{"formula": "β-tin Si", "sg": "I41/amd", "case": "neutral H interstitial, 32-atom cell, from the pure elements", "xc": "LDA", "remark": "doubtful: it includes the strain energy of another functional's geometry", "formation energy E_f [eV]": 0.47}
{"formula": "SnSiGe2", "sg": "R3m", "case": "neutral Si vacancy, 28-atom cell, from the pure elements", "xc": "MACE-MPA-0 (machine-learned potential)", "formation energy E_f [eV]": 0.28}
{"formula": "monoclinic ordered Ta0.5Nb0.5P", "sg": "No. 8", "case": "point defect V_Ta× (site 1 of 3), 36 atoms per supercell, pure elements as reference", "xc": "r2SCAN", "formation energy E_f [eV]": 4.59}
{"formula": "rhombohedral aluminum sulfide", "sg": "No. 167", "case": "point defect S_i×, in the sulfur-rich limit, using a cell of 30 atoms", "xc": "PBEsol", "formation energy E_f [eV]": 2.68}
{"formula": "trigonal ZrPtS2Se2", "sg": "No. 156", "case": "point defect Se_S× (next to 3 Zr), 24 atoms per supercell, pure elements as reference", "xc": "PET-OMat-S (machine-learned potential)", "remark": "doubtful: it includes the strain energy of another functional's geometry", "formation energy E_f [eV]": 0.37}
{"formula": "Pb2SSe", "sg": "P3m1", "case": "neutral S-on-Se antisite, 36-atom cell, from the pure elements", "xc": "SCAN", "remark": "doubtful: it includes the strain energy of another functional's geometry", "formation energy E_f [eV]": -0.15}
{"formula": "hexagonal Ti5Si3C", "sg": "No. 193", "case": "point defect C_Si×, 36 atoms per supercell, pure elements as reference", "xc": "PET-MAD-S 1.6 (machine-learned potential)", "formation energy E_f [eV]": 1.88}
{"formula": "cubic molybdenum", "sg": "No. 229", "case": "point defect V_Mo×, 32 atoms per supercell, pure elements as reference", "xc": "r2SCAN+rVV10", "remark": "doubtful", "formation energy E_f [eV]": 3.17, "measured": "Mo (Im-3m): vacancy formation energy = 3 eV (by positron annihilation)"}
{"formula": "SnGe3Si2N8", "sg": "R3m", "case": "neutral N vacancy (next to 2 Ge and 2 Si), 28-atom cell, from the pure elements", "xc": "PET-OMat-S (machine-learned potential)", "formation energy E_f [eV]": 2.70}
{"formula": "trigonal In3Al3PAs5", "sg": "No. 156", "case": "point defect V_In× (site 1 of 3), 36 atoms per supercell, pure elements as reference", "xc": "PBE", "formation energy E_f [eV]": 3.90}
{"formula": "alpha-silicon nitride", "case": "point defect N_i×, in the silicon-rich limit, using a cell of 28 atoms", "xc": "WC", "remark": "doubtful: it includes the strain energy of another functional's geometry", "formation energy E_f [eV]": 6.91}
{"formula": "monoclinic ordered Ge0.5Si0.5O2", "sg": "No. 14", "case": "point defect V_Ge×, 36 atoms per supercell, pure elements as reference", "xc": "revTPSS", "remark": "doubtful: it includes the strain energy of another functional's geometry", "formation energy E_f [eV]": 11.27}
{"formula": "NbSi2C3", "sg": "P3m1", "case": "neutral Si vacancy (site 2 of 2), 24-atom cell, from the pure elements", "xc": "BLYP", "formation energy E_f [eV]": 3.96}
{"formula": "rhombohedral GaBSb2", "sg": "No. 160", "case": "point defect V_Ga×, 28 atoms per supercell, pure elements as reference", "xc": "PBE", "remark": "doubtful: it includes the strain energy of another functional's geometry", "formation energy E_f [eV]": -0.22}
{"formula": "Y2Sc3N5", "sg": "R-3m", "case": "neutral Y vacancy, 30-atom cell, from the pure elements", "xc": "PW91", "remark": "doubtful: it includes the strain energy of another functional's geometry", "formation energy E_f [eV]": 8.20}
{"formula": "trigonal Zr6CN5", "sg": "No. 164", "case": "point defect V_N× (site 1 of 3), 36 atoms per supercell, pure elements as reference", "xc": "r2SCAN", "remark": "doubtful", "formation energy E_f [eV]": 3.46}
{"formula": "YNiSb", "sg": "F-43m", "case": "neutral Sb vacancy, 24-atom cell, from the pure elements", "xc": "PBEsol", "formation energy E_f [eV]": 4.51}
{"formula": "MgAg3", "sg": "I4/mmm", "case": "neutral Ag vacancy (site 2 of 2), 32-atom cell, Ag-rich", "xc": "LAK", "remark": "doubtful: it includes the strain energy of another functional's geometry", "formation energy E_f [eV]": 0.31}
{"formula": "orthorhombic Mg4S2SeTe", "sg": "No. 65", "case": "point defect V_Se×, 32 atoms per supercell, pure elements as reference", "xc": "PET-OMat-S (machine-learned potential)", "formation energy E_f [eV]": 3.92}
{"formula": "ferroelectric lithium niobate", "sg": "No. 161", "case": "point defect Li_i×, 40 atoms per supercell, pure elements as reference", "xc": "PBEsol", "remark": "doubtful: it includes the strain energy of another functional's geometry", "formation energy E_f [eV]": -0.74}
{"formula": "2H-SnS2", "sg": "P-3m1", "case": "neutral Sn-on-S antisite, under +1% of biaxial strain in the (0001) plane, 27-atom cell, Sn-rich", "xc": "LDA", "formation energy E_f [eV]": 1.38}
{"formula": "NaCl-type rubidium bromide", "case": "point defect Li_i×, in the bromine-rich limit, using a cell of 32 atoms", "xc": "PBE", "remark": "doubtful", "formation energy E_f [eV]": 1.26}
{"formula": "orthorhombic perovskite barium titanate", "case": "point defect V_O× (next to 1 Ti), 30 atoms per supercell, pure elements as reference", "xc": "PBE", "formation energy E_f [eV]": 5.31}
{"formula": "hexagonal Zn3SSe2", "sg": "No. 186", "case": "point defect S_Se× (site 1 of 2), 36 atoms per supercell, pure elements as reference", "xc": "rSCAN", "remark": "doubtful: it includes the strain energy of another functional's geometry", "formation energy E_f [eV]": -0.20}